First-principles data

Q: What does HISS give for the NiPtCo₂Fe₂ (11-20) surface [P-3m1] (8.1 Å thick film)?
A: The largest spin moment on one atom is 3.499 μB.

Q: What does r2SCAN+D3(BJ) give for a sheet of CuGeO3 [C2/m] (2 layers) (remark: not the ground state)?
A: The largest spin moment on one atom is 0.690 μB.

Q: What does HSE12s give for the orthorhombic FeLuO₃ (100) surface [Pnma] (11.0 Å thick film)?
A: The largest spin moment on one atom is 4.275 μB.

Q: What does HISS give for an atomically thin sheet of CrSCl [P3m1] (1 monolayer)?
A: The largest spin moment on one atom is 3.047 μB.

Q: What does DFT (PBEsol) give for the NpB₁₂ (001) surface [Fm-3m] (7.4 Å thick film) (remark: doubtful)?
A: The largest spin moment on one atom is 2.530 μB.

Q: What does rSCAN give for Ba2CrNbO6 [Fm-3m] (remark: not the ground state)?
A: The largest spin moment on one atom is 2.778 μB.

Task: estimate the HSE06 hybrid DFT result for Sb replacing vanadium (site 1 of 2) in V₂WTaS₈ [Pmm2] (substitution level 1/4).
Answer: largest spin moment on one atom 1.544 μB

Task: estimate the BEEF-vdW result for ZnPt₂RhO₆ [Cmmm] (remark: doubtful: the k-mesh, or the interpolation on it, may be too coarse).
Answer: largest spin moment on one atom 0.340 μB

Task: estimate the r2SCAN meta-GGA result for a neutral Ta-on-Bi antisite in rhombohedral double perovskite TaBiBa₂O₆ (40-atom host supercell) (remark: doubtful).
Answer: largest spin moment on one atom 0.793 μB

Task: estimate the DFT (PBEsol) result for Ge replacing O (2-fold site) in MoVO₅ [P4/n] (substitution level 1/20) (remark: doubtful).
Answer: largest spin moment on one atom 1.638 μB

Task: estimate the HSE06 hybrid DFT result for Ru₂ScKO₆ [Imm2].
Answer: largest spin moment on one atom 1.204 μB

Q: What does r2SCAN meta-GGA give for W replacing Bi in Bi₂Ge₃O₉ [P6₃/m] (substitution level 1/4) (remark: doubtful: two programs disagree under PBEsol)?
A: The largest spin moment on one atom is 1.526 μB.

Q: What does HSE06 hybrid DFT give for the (010) surface of In2MnZr2S6 [C2/m] (5.4 Å film) (remark: not the ground state)?
A: The largest spin moment on one atom is 4.140 μB.

Q: What does r2SCAN meta-GGA give for RuCs₄O₄ [I4/m] (remark: not the ground state)?
A: The largest spin moment on one atom is 1.154 μB.

Q: What does N12 give for ordered In₀.₅Ga₀.₅MnO₃ [R3]?
A: The largest spin moment on one atom is 4.167 μB.

Task: estimate the SCAN+rVV10 result for RbNiBr3 [P63/mmc] (remark: not the ground state).
Answer: largest spin moment on one atom 1.553 μB

Task: estimate the optB88-vdW result for Ni₅O₈ [C2/m] (remark: not the ground state; doubtful: the moment doesn't fit the electron count, so bands are partly filled on this k-mesh).
Answer: largest spin moment on one atom 1.305 μB

Task: estimate the r2SCAN meta-GGA result for IrSr₂BaO₆ [C2/m].
Answer: largest spin moment on one atom 1.668 μB

Q: What does HSE12s give for the trirutile V₂WO₆ (100) surface (9.3 Å thick film) (remark: doubtful: the run may have ended in a false, metastable or unconverged electronic or spin state)?
A: The largest spin moment on one atom is 1.623 μB.

Q: What does r2SCAN meta-GGA give for the (100) surface of Cs2AuMnBr6 [I4/mmm] (15.4 Å film)?
A: The largest spin moment on one atom is 4.003 μB.

Task: estimate the DFT (PBEsol) result for CuAuF5 [C2/c].
Answer: largest spin moment on one atom 0.000 μB

Q: What does r2SCAN meta-GGA give for the AlMnSi (010) surface [Pnma] (7.6 Å thick film) (remark: doubtful)?
A: The largest spin moment on one atom is 3.372 μB.

Q: What does r2SCAN meta-GGA give for ZrV₂MgO₆ [R3]?
A: The largest spin moment on one atom is 1.654 μB.

Q: What does DFT (PBEsol) give for Y substituting for Ba in BaHOI [Pnma] (1 in 8) (remark: doubtful: differences from other cells or methods may come from unequal k-meshes, smearings or other settings)?
A: The largest spin moment on one atom is 0.172 μB.

Task: estimate the DFT-LDA result for MnBr₂ [P6₃mc].
Answer: largest spin moment on one atom 4.276 μB, magnetocrystalline anisotropy (positive for an easy axis) 0.018 meV/atom, magnetocrystalline anisotropy per volume (positive for an easy axis) 0.110 MJ/m³ and orbital moment of the most magnetic element 0.018 μB
Experimentally, MnBr2 (CdI2 type, P-3m1) has an ordered moment of 5 μB (for Mn).

Q: What does PBEsol+U give for the NiSn₂F₆ (10-10) surface [P-3] (20.3 Å thick film)?
A: The largest spin moment on one atom is 1.801 μB.

Task: estimate the AM05+U result for CuBaSi₂O₆ [I4/mmm].
Answer: largest spin moment on one atom 0.639 μB

Q: What does PBEsol+SOC give for NbFePb₂O₆ [Fm-3m]?
A: The largest spin moment on one atom is 3.937 μB and the largest orbital moment on one atom, in size is 0.024 μB.
When PbFe0.5Nb0.5O3 (alloy, rhombohedral perovskite, R3) is measured, the ordered moment is 2.55 μB (polycrystal, for Fe, 4.2 K, neutron diffraction).

Q: What does r2SCAN meta-GGA give for the VWO₄ (001) surface [P-42₁m] (11.1 Å thick film) (remark: doubtful)?
A: The largest spin moment on one atom is 1.609 μB.

Q: What does HSE06 hybrid DFT give for Ag replacing Pd (site 3 of 4) in In₂NiPd₉ [P4/mmm] (substitution level 1/18) (remark: doubtful: the run may have ended in a false, metastable or unconverged electronic or spin state)?
A: The largest spin moment on one atom is 1.443 μB.

Task: estimate the HISS result for orthorhombic VLaO₃ (remark: not the ground state).
Answer: largest spin moment on one atom 1.630 μB
In experiments on VLaO3 (Pnma), the ordered moment is 1.3 μB (for V, roughly, by neutron scattering).

Q: What does r2SCAN meta-GGA give for the Ta₂CuO₆ (001) surface [P-1] (5.9 Å thick film) (remark: not the ground state)?
A: The largest spin moment on one atom is 0.709 μB.